Mg2LaBiO6 (R3) by MACE-MPA-0 (machine-learned potential) (remark: without LO-TO splitting) → highest phonon wavenumber at q = 0 (without LO–TO splitting) 567 cm-1
CdPbHg4Se2Te4 (#5) by DFT-PBEsol → V/N 29.4 A^3/atom
Pd2Sn (#36) by MACE-MPA-0 (machine-learned potential) (remark: without LO-TO splitting) → highest phonon wavenumber at q = 0 (without LO–TO splitting) 186 cm-1
Nb2AlN (#194), -1.2% isotropic strain within the (10-10) plane by DFT (r2SCAN) → theoretical VBM–CBM gap 0.00 eV
HfZr2S5Te (P1), +2% biaxial strain in the (001) plane by LC-ωPBE → theoretical smallest valence-to-conduction band gap at the same k-point 6.628 eV
LaBi2 (#65) by DFT (r2SCAN) (remark: doubtful: it includes the strain energy of another functional's geometry) → E_f -0.83 eV per atom
Ti2NiAl3 (#166), using the Hf2NiAl3 cell parameters by DFT (r2SCAN) → magnetic moment 0.41 μ_B/atom
KCdCrBr6 (P312), +0.5% biaxial strain in the (0001) plane by HLE17 → highest spin moment of any atom 3.360 μB
mercury(I) iodide (#139) by HSE06+D3 → conduction-band effective mass 0.21 m_0
CaTe2O5 (#15) by hybrid DFT (HSE06) → theoretical VBM–CBM gap 3.93 eV
Fe2Ni3Pd4 (C2/m) by DFT (r2SCAN) → theoretical VBM–CBM gap 0.00 eV
Sr2NaO2I (#166) by SevenNet-l3i5 (machine-learned potential) → arithmetic mean of the Voigt and Reuss shear moduli 12.34 GPa, E_VRH 33.43 GPa, elastic stiffness constant C11 70.12 GPa, elastic stiffness constant C12 29.88 GPa, elastic stiffness constant C13 16.46 GPa, elastic stiffness constant C33 78.38 GPa
MgNbRuAl (#216) by vdW-DF → conduction-band effective mass 0.31 m_0
ScCuGa2 (#63) by DFT (LDA) → electronic DOS in a window of about ±0.2 eV centered on the Fermi energy 0.443 states/eV per atom
YHf4Co5 (#123) by MVS → theoretical VBM–CBM gap 0.00 eV
Ta4NbMo5 (#123) by SevenNet-l3i5 (machine-learned potential) → elastic stiffness constant C44 52.69 GPa, ν_VRH 0.396, longitudinal wave velocity of the polycrystalline aggregate 4.842 km s⁻¹, polycrystalline shear wave velocity 2.012 km s⁻¹, θ_D from the mean sound velocity 263.8 K
tantalum diselenide (#166) by HSE06+D3(BJ) → V/N 20.4 A^3/atom [experimental value: TaSe2 (P63/mmc): volume 21.58 Å³/atom (diffraction)]
GdBi2O4Cl (#123), -3% (001) biaxial strain, out-of-plane dimension fixed by AM05+U → highest spin moment of any atom 6.856 μB
Ag2CeN2 (#164), +1.2% isotropic strain within the (0001) plane by MACE-MPA-0 (machine-learned potential) → E_strained − E_unstrained 2.426 meV per atom, avg. in-plane stress (+ = tension) 2.000 GPa
LaMnNP (P4/nmm) by N12-SX → theoretical VBM–CBM gap 0.00 eV
BaSrMgGa2Sb4 (#8) by DFT-PBEsol → E_f -0.60 eV per atom
cubic YSn3 by DFT (LDA) (remark: doubtful) → electronic DOS in a window of about ±0.2 eV centered on the Fermi energy 0.474 states/eV per atom
Fe2Co3Ni2 (#160) by DFT-PBEsol → magnetic moment 1.56 μ_B/atom
Ag2ZnSiTe4 (#121) by DFT (r2SCAN) → theoretical VBM–CBM gap 0.46 eV
KPbF3 (#221) by TPSS → lowest optical phonon frequency at Γ (imaginary shown as negative) -97.09 cm-1
Sn3SeTe2 (#164) by DFT (r2SCAN) → lowest optical phonon frequency at Γ (imaginary shown as negative) -61.28 cm-1
TiVO4 (#12) by hybrid DFT (HSE06) → magnetic moment 0.17 μ_B/atom
cesium nickel tribromide (#194) by MACE-MPA-0 (machine-learned potential) → E_f -1.10 eV per atom
NiTa2H12 (#2) by rVV10 → lowest optical phonon frequency at Γ (imaginary shown as negative) 96.03 cm-1
Ta5CN4 (#166) by DFT (r2SCAN) (remark: doubtful: two programs disagree under PBEsol) → unit-cell parameter c 38.23 angstrom
Au8Ag (#139), under uniaxial strain of +1% in the [110] direction, other dimensions fixed by DFT-PBEsol → theoretical VBM–CBM gap 0.00 eV
MgHg3S4 (P-43m) by DFT-PBEsol → E_f -0.48 eV per atom